Computed values

Within TASK, trigonal ZnO (P3m1, trigonal) is found to have a theoretical largest E_g near the Fermi energy of 2.067 eV and a theoretical energy of the lowest unoccupied state relative to the highest occupied state of 2.067 eV. Experimentally, ZnO (wurtzite) has a band gap of 3.44 eV (direct, T up to about 10 K).

Within DFT (r2SCAN), monoclinic InGa3N2As2 (Pm, monoclinic) is found to have a cell parameter a of 6.078 angstrom, a unit-cell parameter b of 3.664 angstrom and a lattice parameter c of 6.375 angstrom.

Within r²SCAN+D3(BJ)-ATM+SOC, the (010) orthorhombic Hf2TiMoN2 surface (Amm2, orthorhombic) (11.2 Å thick film) is found to have a work function of 3.80 eV.

A Va_Sb^{×} center (next to 4 Al) in triclinic GaAl4As2Sb3 (P1, triclinic) (40-atom host supercell, chemical potentials taken from the elemental phases) was studied in DFT (r2SCAN), where its ΔE_f equals 3.66 eV.

Within DFT-LDA, an Al_Nb center in tetragonal NbIr (P4/mmm, tetragonal) (x_Al = 12.5%) is found to have a near-Fermi-level density of states (DOS, window half-width ≈ 0.4 eV) of 0.565 states/eV per atom.

Within DFT (PBEsol), PrAsO4 (I41/a) is found to have a cell parameter a of 5.121 angstrom, a lattice parameter c of 11.46 angstrom, a ρ of 6.182 g/cm^3, an average nearest-neighbor distance of 1.830 angstrom and a shortest nearest-neighbor distance of 1.710 angstrom. When it is measured, a = 5.126 Å (X-ray diffraction).

An Au_Mg center in tetragonal MgCdS2 (P-4m2, tetragonal) (1 of 8 replaced) was studied in PBEsol+D3(BJ), where its total spin moment per cell equals 0.932 μB and its largest local magnetic moment (spin contribution) equals 0.260 μB.

The (10-10) surface of Y3As2Bi (P-3m1) (14.3 Å film) was studied in hybrid DFT (HSE06) (remark: doubtful: this k-mesh is coarse for a metal), where its work function equals 3.95 eV.

the (10-11) hexagonal SrO surface (P63/mmc, hexagonal) (9.0 Å thick film) was studied in r²SCAN+SOC (remark: doubtful: it includes the strain energy of another functional's geometry), where its surface formation energy equals 1.06 J/m².

Within HSE12s, the (100) orthorhombic InAl4As3Sb2 surface (Imm2, orthorhombic) (8.4 Å thick film) (remark: doubtful: it includes the strain energy of another functional's geometry) is found to have a surface formation energy of 0.67 J/m².

Within DFT (PBEsol), a Zn_Al center in tetragonal ScW2Al4 (I4/mmm, tetragonal) (1 of 16 replaced) is found to have a near-Fermi-level density of states (DOS, window half-width ≈ 0.4 eV) of 0.457 states/eV per atom.

A Sn_Fe center in cubic Fe2Al3Si (Fd-3m, cubic) (1 of 8 replaced) was studied in SCAN (remark: doubtful: it includes the strain energy of another functional's geometry), where its ΔE_sub equals 3.53 eV.

Within HISS, the (100) tetragonal YScInN3 surface (P4/nmm, tetragonal) (9.9 Å thick film) is found to have a VBM depth below vacuum of 4.40 eV.

Within DFT (PBEsol), a Zn_Ga center in tetragonal Sc4Co3Ga (P4/mmm, tetragonal) (1 of 4 replaced) is found to have a cell parameter a of 3.112 angstrom, a lattice parameter c of 12.76 angstrom, an average nearest-neighbor distance at the 14-coordinate dopant site of 2.989 angstrom and a ΔV/V (per-atom volumes) of -0.227 %.

A neutral Bi-on-Sb antisite (next to 3 Se and 3 Te) in Bi4Sb2Se3Te6 (P3m1) (60-atom cell, from the pure elements) was studied in vdW-DF-cx (remark: doubtful: it includes the strain energy of another functional's geometry), where its ΔE_f equals -0.31 eV.

An isolated sheet of rhombohedral Cu2MoCl6 (R-3, rhombohedral) (1L) was studied in HSE06+D3(BJ) (remark: doubtful), where its conduction band minimum below the vacuum level equals 6.15 eV.